DFT results

Within r²SCAN, MoSSe (P-6m2) is found to have a cell volume per atom of 20.3 Å³ per atom.

BeTa (Cmcm) was studied in r²SCAN, where its cell volume per atom equals 13.0 Å³ per atom.

Within r²SCAN, O8Sn3Ti (Pmm2) is found to have a cell volume per atom of 11.7 Å³ per atom.

La4LuON4 (C2/m) was studied in r2SCAN+rVV10, where its cell volume per atom equals 17.0 Å³ per atom.

Within r²SCAN, EuGe39S8Se32 (P1) is found to have a cell volume per atom of 25.1 Å³ per atom.

Within r2SCAN+rVV10, wurtzite LiBr (P63mc) is found to have a cell volume per atom of 24.5 Å³ per atom. As measured, LiBr (Fm-3m) has a volume of 20.81 Å³/atom (diffraction).

Within r²SCAN, GeO3Ti (R-3) is found to have a cell volume per atom of 14.5 Å³ per atom.

Ga15In16P31Si2 (P1) was studied in r2SCANh, where its cell volume per atom equals 22.8 Å³ per atom.

NbV3O10 (P21) was studied in r²SCAN, where its cell volume per atom equals 15.5 Å³ per atom.

Within r²SCAN, tetragonal BFe2 (I4/mcm) is found to have a cell volume per atom of 9.1 Å³ per atom. Experiment gives it a volume of 9.24 Å³/atom (diffraction).

Ni4ScSn (F-43m) was studied in r²SCAN, where its cell volume per atom equals 13.3 Å³ per atom. As measured, it has a volume of 13.67 Å³/atom (diffraction).

Within r2SCAN+D4, TaO(AsO4) (Cc) is found to have a cell volume per atom of 13.3 Å³ per atom.